- ZnHfO3 in R3c: LDA calculated smallest direct gap 3.764 eV
- Cd4BeTe5 in R3m, +1% uniaxial strain along [0001]: HSE06 calculated smallest direct gap 1.684 eV
- HfAuIn in F-43m: SCAN calculated smallest direct gap 1.211 eV
- ScAsO3 in R3m: HSE06 calculated smallest direct gap 5.793 eV
- Rb$_2$NaTcO$_4$ in I$\bar{4}$, tetragonal: HSE06 calculated smallest direct gap 2.238 eV
- GaAlN2 in P3m1: r2SCAN calculated smallest direct gap 3.381 eV
- ordered Sn$_{0.5}$Ge$_{0.5}$O$_2$ in Cmmm, orthorhombic, +1.5% biaxial strain in the (001) plane: GW (G0W0@HSE06) calculated smallest direct gap 3.469 eV
- SnSi$_2$ in I4$_1$/amd, tetragonal, -1.5% biaxial strain in the (001) plane: LDA (remark: doubtful: the gap is so narrow that the bands may be crossed or inverted) calculated smallest direct gap 0.036 eV
- RbScO2 in P63/mmc, at 6 GPa: TPSSh calculated smallest direct gap 5.040 eV
- Y2Hf2O7 in C2/m: BLYP calculated smallest direct gap 4.712 eV
- SrCu$_2$SiS$_4$ in I$\bar{4}$2m, tetragonal, +3.6% biaxial strain in the (001) plane: HISS calculated smallest direct gap 2.785 eV, energy relative to the unstrained cell 12.56 meV/atom, mean in-plane stress, positive in tension 2.955 GPa [observed: unstrained SrCu2SiS4 (P31): smallest direct gap = 3.4 eV (powder, diffuse reflectance)]
- Ba$_3$BeN$_2$O in P4/mmm, tetragonal: r2SCAN calculated smallest direct gap 0.886 eV
- Cd2ZnTe3 in P3m1: HSE06 calculated smallest direct gap 1.573 eV
- K$_2$BaTa$_2$O$_7$ in I4/mmm, tetragonal, at 16 GPa: mBEEF calculated smallest direct gap 2.819 eV
- Ba4N2HBr in R-3m, +0.75% biaxial strain in the (0001) plane: HSE06 calculated smallest direct gap 2.042 eV
- KSrTlCl$_6$ in P312, trigonal: HSE06 calculated smallest direct gap 3.823 eV